Simulation summary

r2SCAN+D4 predicts that Cd5OS4 (I-4) has an energy of formation of -0.86 eV per atom. the study of a defect in DD-RSH-CAM (in r2SCAN+rVV10's lattice) gives the point defect N_{i} in BaS3Sn2 (P2_1/m) a defect's donor level by DD-RSH-CAM, below the conduction-band bottom of 1.52 eV, a defect's acceptor level by DD-RSH-CAM, above the valence-band top of 0.48 eV and a defect's deepest level by DD-RSH-CAM, from the nearer band edge of 0.48 eV. r2SCAN meta-GGA predicts that Ba4Ce2O7 (Cmce) has a density of 5.69 g/cm³, an energy above competing phases of 60 meV/atom and a cohesive energy of 5.83 eV/atom. DD-RSH-CAM with spin-orbit coupling gives ordered Mg0.125Cd0.875Te (F-43m) a computed band gap of 1.90 eV. r2SCAN+U gives HfLi16Mn7O48Te8 (R3) an energy of formation of -1.83 eV per atom. r2SCAN+rVV10 predicts that the (001) surface of La2BiTe (I41/amd) has a surface energy of 0.61 J/m². HSE06 hybrid DFT predicts that titanium dioxide-II (Pbcn) has a computed least direct gap of 4.25 eV. As measured, TiO2 (anatase, I41/amd) has a smallest direct gap of 3.5 eV. PBE0 gives SrZnO2 (Pnma) a computed band gap of 4.57 eV. In experiments on SrZnO2 (Pnma), the band gap is 3.95 eV (nanostructure, optical absorption edge). r2SCAN+U predicts that the Nb3O6Ti (21-31) surface (R-3) has a surface energy of 1.16 J/m². RPA, on RPBE's structures predicts that the (11-20) surface of Cr2Mn3Ga (P-3m1) (sites: 1) has an adsorption energy of H in the RPA of -0.54 eV, an adsorption energy of CO in the RPA of -0.66 eV and an adsorption energy of H less that of CO in the RPA of 0.12 eV. r2SCAN meta-GGA predicts that the Fe3Pt7 (11-1) surface (C2/m) has an adsorption energy of whole H2S in r2SCAN of -0.60 eV. r2SCAN+rVV10 predicts that PtC2O4N3H8Cl2 (P-1) has an energy of formation of -0.57 eV per atom. r2SCAN+rVV10 gives Hf2InNb (Cmcm) a density of 11.50 g/cm³, an energy above competing phases of 16 meV/atom, a cohesive energy of 5.87 eV/atom and a states at Fermi level of 0.82 per eV per atom. BEEF-vdW, on RPBE's structures gives the (010) surface of CoPd2Te2 (Ibam) an adsorption energy of H by BEEF-vdW of 0.49 eV, an adsorption energy of S by BEEF-vdW of 0.78 eV and an adsorption energy of H less that of S by BEEF-vdW of -0.29 eV. r2SCAN meta-GGA predicts that AsCu8 (I4/mmm) has a density of 8.98 g/cm³, an energy above competing phases of 28 meV/atom, a cohesive energy of 3.75 eV/atom and a states at Fermi level of 0.32 per eV per atom. r2SCAN meta-GGA gives Fe3IrTi2 (P6_3/mmc) a density of 9.08 g/cm³, an energy above competing phases of 94 meV/atom, a cohesive energy of 5.43 eV/atom and a states at Fermi level of 0.91 per eV per atom.